Formula & Symmetry & Case & Method & Volume [Å³/atom] & measured \\
\hline
Sn2OIF & P21/c & - & r2SCAN & 26.0 & - \\
CuLi5O3 & Imm2 & - & r2SCAN+U & 8.6 & - \\
CaCoTi2O6 & P42/nmc & - & r2SCAN+U & 10.6 & - \\
ThSn3N & P4/nmm & - & r2SCAN+rVV10 & 24.9 & - \\
GaBeBO4 & R-3 & - & r2SCAN & 8.8 & - \\
RbSrBi & Pnma & - & r2SCAN & 44.2 & - \\
Mn2PbTlSeBr5 & Amm2 & - & HSEsol & 27.4 & - \\
NiDy3Ge2 & Pnma & - & r2SCAN & 22.1 & - \\
BaInO & Pmma & - & r2SCAN & 23.1 & - \\
Pb2Ag3Ge3As6 & I-43m & - & r2SCAN & 23.6 & - \\
ordered In0.4Al0.6Sb & I-4m2 & - & r2SCAN+rVV10 & 31.3 & - \\
Sr3UO6 (tristrontium uranate) & P2_1/c & - & r2SCAN & 16.2 & volume = 16.09 Å³/atom (diffraction) \\
Ag3AsS4 (silver thioarsenate) & Pmn2_1 & - & r2SCANh & 22.6 & volume = 22.33 Å³/atom (diffraction) \\
ReW2B6 & Cmcm & - & r2SCAN & 9.4 & - \\
ordered GeSe0.8S0.2 & C2/m & - & r2SCAN+rVV10 & 21.4 & - \\
BeSc2Si3 & P6/mmm & - & r2SCAN+rVV10 & 15.6 & - \\
Y2CaS3 & P6_3/mmc & - & r2SCAN & 21.8 & - \\
ZnBe2N2 & P-3m1 & no spin & HSE06 & 7.6 & - \\
Ta2Ti3Ge3 & P6_3/mcm & - & r2SCAN & 16.7 & - \\
HgGe5Si2SbAs & Imm2 & - & r2SCAN & 24.3 & - \\
Sc2AgTlTe4 & Cmcm & - & HSE06 & 29.5 & - \\
Th3Ge2 & P4/mbm & - & r2SCAN & 26.6 & volume = 26.51 Å³/atom (diffraction) \\
Sc4Nd3CaTe8 & P6_3mc & - & r2SCAN & 28.7 & - \\
Ag2HgGeTeSe3 & Cm & - & r2SCAN+rVV10 & 27.1 & - \\
MgHg2 & P6222 & - & r2SCAN & 21.9 & MgHg2 (I4/mmm): volume = 21.60 Å³/atom (diffraction) \\
Ti4Mg8C2O9N & P-3m1 & - & r2SCAN & 9.5 & - \\
MgTiB2O6 & R-3 & - & r2SCAN+U & 9.1 & - \\
Bi3Sn2Cu & Imm2 & - & r2SCAN+rVV10 & 34.2 & - \\
Sr3La2Al2O11 & I4/mmm & - & r2SCAN & 12.9 & - \\
Ba11InSb3As6 & Iba2 & - & r2SCAN & 36.9 & - \\
ZrSiO4 (zirconium silicate) & I4_1/amd & - & r2SCAN & 10.9 & volume = 10.99 Å³/atom (diffraction) \\
HfTaCo2SnBi & P-4m2 & - & r2SCAN & 18.3 & - \\